DFT results

HSE06 hybrid DFT run on rhombohedral manganese tin selenide MnSnSe₃ (R3), ferromagnetic finished: total magnetic moment per atom = 0.8 μ_B/atom
DFT-LDA run on tetragonal ordered AlP₀.₅As₀.₅ (P4̄m2), (001) biaxial strain, ε = +2.4% finished: theoretical bandgap energy = 1.2 eV
r2SCAN meta-GGA run on TiMo2Si2C5 (R3m) finished: D(E) averaged from about 0.2 eV below to about 0.2 eV above EF = 0.413 states/eV per atom
DFT (PBEsol) run on ZrNiSi2 (P4/mmm) finished: volume = 14 Å3/atom
HSE06 hybrid DFT run on tetragonal ordered Hf₀.₂₅Ti₀.₂₅Zr₀.₅O₂ (P4̄2m), [001] axis strained uniaxially by +1.5% finished: theoretical bandgap energy = 5.0 eV
PBE0 run on monoclinic ordered GaP₀.₂₅As₀.₇₅ (Pc) finished: theoretical minimum direct band gap = 2.429 eV; vs experiment: GaP0.25As0.75 (alloy, F-43m): band gap 1.72 eV (film, photoluminescence)
DFT (PBE) run on SnGe3C4 (R-3m) finished: density = 5.794 g/cm3, average nearest-neighbor distance = 1.815 angstrom, a = 6.684 angstrom, unit-cell edge length c = 17.09 angstrom
DFT (PBE) run on trigonal ordered W₀.₅Mo₀.₅N (P3m1) finished: D(E) averaged from about 0.2 eV below to about 0.2 eV above EF = 0.655 states/eV per atom
MACE-MPA-0 (machine-learned potential) run on Hf2CN (R-3m), +0.5% biaxial strain in the (0001) plane finished: strain energy Es = 1.105 meV atom⁻¹, average in-plane normal stress (+ tensile, − compressive) = 2.943 GPa
DFT (PBE) run on tetragonal hafnium tungsten oxide HfWO₅ (I4mm), pressure: 6 GPa finished: volume = 19 Å3/atom
HSE06@PBE run on hexagonal GaN, (112̄0) biaxial strain, ε = -1.5% finished: theoretical bandgap energy = 3.3 eV; vs experiment: unstrained GaN (P63mc): band gap 3.42 eV (direct)
r2SCAN meta-GGA run on monoclinic copper cadmium tin oxide Cu₂CdSnO₄ (C2/m) (remark: doubtful) finished: direction-averaged hole mass mh (harmonic mean) = 2.674 m0
DFT (PBEsol) run on tetragonal Ge2 Pb1 Si1 (P4̄m2), strained +1.5% in shear between [100] and [001] finished: average nearest-neighbor distance = 2.507 angstrom, distance from germanium to the closest atom in its first coordination shell = 2.450 angstrom, longest Ge bond length in the first coordination shell = 2.683 angstrom
r2SCAN meta-GGA run on orthorhombic tantalum tungsten molybdenum telluride TaW₂MoTe₈ (Pmm2) finished: D(E) averaged from about 0.4 eV below to about 0.4 eV above EF = 0.353 states/eV per atom
AM05 run on cubic sodium hydride NaH (Fm3̄m), +1% biaxial strain in (001), no Poisson relaxation finished: average electronic part of the relative permittivity = 3.212, static refractive index n(0) averaged over directions = 1.792, birefringence (ne − no) = -0.006; vs experiment: unstrained NaH (B1, Fm-3m): refractive index 1.47 (at 589 nm)
DFT (PBE) run on rhombohedral Mg1 Pb1 S1 Se1 (R3m), pressure: 6 GPa finished: a = 3.976 angstrom, unit-cell edge length c = 21.89 angstrom, density = 5.694 g/cm3, average nearest-neighbor distance = 2.501 angstrom, distance from selenium to the closest atom in its first coordination shell = 2.529 angstrom, longest Se bond length in the first coordination shell = 2.529 angstrom
DFT (PBEsol) run on orthorhombic Ge1 Si1 Ta1 Ti1 (Pmm2), (010) biaxial strain, ε = -1.6% finished: a = 3.458 angstrom, unit-cell parameter b = 7.735 angstrom, unit-cell edge length c = 4.559 angstrom, density = 8.973 g/cm3, average nearest-neighbor distance = 2.584 angstrom, distance from tantalum to the closest atom in its first coordination shell = 2.568 angstrom
DFT (PBEsol) run on cubic SrBi₃ intermetallic (Pm3̄m) finished: density = 9.556 g/cm3, average nearest-neighbor distance = 3.528 angstrom, a = 4.989 angstrom, mean distance between the strontium site and the 12 closest atoms = 3.528 angstrom; vs experiment: a = 5.042 Å (L1_2)
RPBE run on hexagonal ordered Si₀.₅Ge₀.₅ (P6₃/mmc) (remark: doubtful: it includes the strain energy of another functional's geometry) finished: energy relative to the Imm2 phase = 351.5 meV atom⁻¹
DFT-LDA run on CrSe2, sheet, +2% uniaxial strain in its plane, at right angles to a shortest lattice vector finished: total magnetic moment per atom = 0.7 μ_B/atom
MACE-MPA-0 (machine-learned potential) run on orthorhombic ordered Zr₀.₅Ti₀.₅GeSe₄ (Immm) finished: volume = 25 Å3/atom
r2SCAN meta-GGA run on TlYTe2 (I4/mcm) finished: density = 6.305 g/cm3, average nearest-neighbor distance = 3.159 angstrom, a = 8.565 angstrom, unit-cell edge length c = 7.877 angstrom, mean distance between the yttrium site and the 4 closest atoms = 2.980 angstrom; vs experiment: TlYTe2 (monoclinic): density 6.7 g/cm³ (X-ray density)
DFT (PBEsol) run on orthorhombic barium calcium iron oxide Ba₂CaFeO₄ (Pmmm), at the lattice parameters of Sr₂CaFeO₄ finished: D(E) averaged from about 0.2 eV below to about 0.2 eV above EF = 0.279 states/eV per atom, spin polarisation near the Fermi level = -42.72 %, maximum local spin moment = 2.878 Bohr magnetons
PBE0 run on cubic SrTiO₃, initialized in Pm-3m symmetry finished: theoretical minimum direct band gap = 4.532 eV; vs experiment: smallest direct gap 3.77 eV (cubic perovskite, single crystal, 300 K, spectroscopic ellipsometry)